* TiVN$_{2}$ [R$\bar{3}$m, No. 166]: r²SCAN lattice parameter along the a axis 2.956 Å, lattice parameter c 14.40 Å, calculated density 5.800 g/cc, average nearest-neighbor distance ⟨d$_{NN}$⟩ 2.083 Å
* ScPS4 [P-1], -1.5% biaxial strain in the (001) plane: r2SCAN+D3(BJ) lattice parameter along the a axis 6.095 Å, b 6.337 Å, lattice parameter c 6.713 Å, calculated density 2.650 g/cc, average nearest-neighbor distance ⟨d$_{NN}$⟩ 2.113 Å, min. P–1NN distance 1.992 Å
* cotunnite hafnium dioxide [Pnma, No. 62], -1.5% biaxial strain in the (001) plane: r²SCAN lattice parameter along the a axis 5.436 Å, b 3.250 Å, lattice parameter c 6.519 Å, calculated density 12.14 g/cc, average nearest-neighbor distance ⟨d$_{NN}$⟩ 2.132 Å, min. Hf–1NN distance 2.112 Å [observed: unstrained HfO2 (phase not stated): density 10.2 g/cm³]
* SrTiH$_{4}$ [R$\bar{3}$m, No. 166], at 6 GPa: r²SCAN lattice parameter along the a axis 3.415 Å, lattice parameter c 17.69 Å, calculated density 3.890 g/cc, average nearest-neighbor distance ⟨d$_{NN}$⟩ 1.966 Å, min. H–1NN distance 1.828 Å, largest H–ligand distance in the first coordination shell 2.497 Å
* C$_{7}$H$_{11}$NO$_{4}$ [P2$_{1}$, No. 4], at 2 GPa: r2SCAN+D3(BJ) lattice parameter along the a axis 4.403 Å, b 14.34 Å, lattice parameter c 5.273 Å, calculated density 1.742 g/cc, average nearest-neighbor distance ⟨d$_{NN}$⟩ 1.085 Å, min. N–1NN distance 1.330 Å
* LiCdInTe$_{2}$Se [Cm, No. 8]: HSE lattice parameter along the a axis 4.489 Å, b 6.323 Å, lattice parameter c 7.698 Å, calculated density 4.998 g/cc, average nearest-neighbor distance ⟨d$_{NN}$⟩ 2.649 Å
* SbNS2F6 [C2/m], at 4 GPa: HSE06+D3 lattice parameter along the a axis 9.302 Å, lattice parameter c 5.160 Å, calculated density 3.565 g/cc, average nearest-neighbor distance ⟨d$_{NN}$⟩ 1.764 Å, (V − V$_{0}$)/V$_{0}$ -17.14 % [observed: SbNS2F6 (C2/m): a = 9.74, b = 6.644, c = 5.334 Å (single crystal, 183.2 K, single-crystal X-ray diffraction, on the paper's own axes)]
* HfWO$_{5}$ [Pm, No. 6], -1% biaxial strain in the (001) plane: r²SCAN lattice parameter along the a axis 6.341 Å, b 3.737 Å, lattice parameter c 7.464 Å, calculated density 8.306 g/cc, average nearest-neighbor distance ⟨d$_{NN}$⟩ 1.885 Å, min. Hf–1NN distance 1.938 Å
* CuGaTeS [Cc, No. 9], +1% biaxial strain in the (001) plane: HSE lattice parameter along the a axis 8.156 Å, b 8.159 Å, lattice parameter c 6.820 Å, calculated density 5.263 g/cc, average nearest-neighbor distance ⟨d$_{NN}$⟩ 2.399 Å, min. Cu–1NN distance 2.333 Å
* Ba$_{4}$CuAgAu$_{2}$O$_{8}$ [I4/mmm, No. 139]: r²SCAN lattice parameter along the a axis 5.547 Å, lattice parameter c 18.26 Å, calculated density 7.347 g/cc, average nearest-neighbor distance ⟨d$_{NN}$⟩ 2.156 Å, min. Au–1NN distance 1.974 Å, largest Au–ligand distance in the first coordination shell 1.977 Å
* La2RhPt3Sn4 [P-4m2], at 4 GPa: r²SCAN lattice parameter along the a axis 4.511 Å, lattice parameter c 10.72 Å, calculated density 10.97 g/cc, average nearest-neighbor distance ⟨d$_{NN}$⟩ 2.783 Å, min. Rh–1NN distance 2.631 Å, largest Rh–ligand distance in the first coordination shell 2.631 Å
* Cd2Hg3Se2TeS2 [Pm], at 4.5 GPa: r²SCAN lattice parameter along the a axis 7.358 Å, b 4.219 Å, lattice parameter c 17.21 Å, calculated density 7.393 g/cc, average nearest-neighbor distance ⟨d$_{NN}$⟩ 2.531 Å, min. Te–1NN distance 2.714 Å
* KCO$_{2}$H [Cmcm, No. 63], +2% biaxial strain in the (100) plane: HSE lattice parameter along the a axis 5.848 Å, b 7.003 Å, lattice parameter c 7.189 Å, calculated density 1.898 g/cc, average nearest-neighbor distance ⟨d$_{NN}$⟩ 1.519 Å, min. K–1NN distance 2.863 Å
* LaAuSbBi [Pmm2]: r²SCAN lattice parameter along the a axis 4.557 Å, b 4.560 Å, lattice parameter c 10.52 Å, calculated density 10.13 g/cc, average nearest-neighbor distance ⟨d$_{NN}$⟩ 3.074 Å, min. Bi–1NN distance 2.973 Å
* C$_{4}$H$_{2}$N$_{2}$O$_{4}$ [P2$_{1}$/c, No. 14], at 4.5 GPa: r2SCAN+D3(BJ) lattice parameter along the a axis 4.771 Å, b 8.363 Å, lattice parameter c 6.092 Å, calculated density 2.326 g/cc, average nearest-neighbor distance ⟨d$_{NN}$⟩ 1.152 Å, min. C–1NN distance 1.210 Å [observed: C4H2N2O4 (P21/c): a = 5.163 Å (single crystal, 293 K, single-crystal X-ray diffraction, on the paper's own axes)]
* Mo$_{3}$VSe$_{4}$Te$_{4}$ [Pm, No. 6], -4.5% uniaxial strain along [010]: r2SCAN+rVV10 lattice parameter along the a axis 6.000 Å, b 3.278 Å, lattice parameter c 13.90 Å, calculated density 7.081 g/cc, average nearest-neighbor distance ⟨d$_{NN}$⟩ 2.565 Å, min. Te–1NN distance 2.689 Å
* ordered Sn$_{0.5625}$Si$_{0.4375}$ [P3m1, No. 156], at 2 GPa: r²SCAN lattice parameter along the a axis 4.225 Å, lattice parameter c 28.12 Å, calculated density 4.832 g/cc, average nearest-neighbor distance ⟨d$_{NN}$⟩ 2.555 Å, min. Sn–1NN distance 2.553 Å, largest Sn–ligand distance in the first coordination shell 2.794 Å
* ordered HfGe$_{0.5}$Si$_{0.5}$O$_{4}$ [P$\bar{4}$m2, No. 115]: GGA-PBEsol lattice parameter along the a axis 3.761 Å, lattice parameter c 9.957 Å, calculated density 6.905 g/cc, average nearest-neighbor distance ⟨d$_{NN}$⟩ 1.880 Å, min. Si–1NN distance 1.737 Å, largest Si–ligand distance in the first coordination shell 1.901 Å
* YbMn2Ge2 [I4/mmm], +0.8% biaxial strain in the (001) plane: r²SCAN (remark: not the ground state) lattice parameter along the a axis 4.185 Å, lattice parameter c 10.81 Å, calculated density 7.513 g/cc, average nearest-neighbor distance ⟨d$_{NN}$⟩ 2.668 Å, min. Yb–1NN distance 3.216 Å, largest Yb–ligand distance in the first coordination shell 3.418 Å [observed: unstrained YbMn2Ge2 (CeAl2Ga2 type, I4/mmm): a = 4.067, c = 10.871 Å]
* HgInGa$_{4}$Se$_{8}$ [P$\bar{4}$2m, No. 111], -0.5% biaxial strain in the (001) plane: r²SCAN lattice parameter along the a axis 5.599 Å, lattice parameter c 11.88 Å, calculated density 5.465 g/cc, average nearest-neighbor distance ⟨d$_{NN}$⟩ 2.487 Å, min. Se–1NN distance 2.445 Å, largest Se–ligand distance in the first coordination shell 2.679 Å
* C$_{4}$H$_{10}$N$_{2}$O$_{4}$ [Pccn, No. 56], -1% biaxial strain in the (010) plane: r2SCAN+D3(BJ) lattice parameter along the a axis 7.549 Å, b 8.598 Å, lattice parameter c 10.12 Å, calculated density 1.518 g/cc, average nearest-neighbor distance ⟨d$_{NN}$⟩ 1.119 Å, min. O–1NN distance 1.247 Å [observed: C4H10N2O4 (Pccn): a = 7.782, b = 8.642, c = 10.23 Å (293 K, diffraction, on the paper's own axes)]
* tetradecafluoropentacene (C$_{22}$F$_{14}$) [P2$_{1}$/c, No. 14], -1% biaxial strain in the (010) plane: HSE06+D3 lattice parameter along the a axis 15.26 Å, b 4.598 Å, lattice parameter c 11.48 Å, calculated density 2.188 g/cc, average nearest-neighbor distance ⟨d$_{NN}$⟩ 1.345 Å, min. F–1NN distance 1.325 Å [observed: C22F14 (P21/c): a = 15.51, b = 4.49, c = 11.449 Å (single crystal, single-crystal diffraction, on the paper's own axes)]
* monoclinic niobium(IV) telluride [C2/m, No. 12], +1.5% uniaxial strain along [010]: r²SCAN lattice parameter along the a axis 14.95 Å, b 3.749 Å, lattice parameter c 9.589 Å, calculated density 6.945 g/cc, average nearest-neighbor distance ⟨d$_{NN}$⟩ 2.752 Å, min. Nb–1NN distance 2.675 Å [observed: NbTe2 (distorted 1T (1T') monoclinic, C2/m): a = 19.39, b = 3.642, c = 9.375 Å (300 K, X-ray diffraction, on the paper's own axes); unstrained NbTe2 (C2/m): density 7.6 g/cm³]
* Li$_{3}$CoC$_{4}$ [Immm, No. 71]: r²SCAN (remark: doubtful: two programs disagree under PBEsol) lattice parameter along the a axis 3.441 Å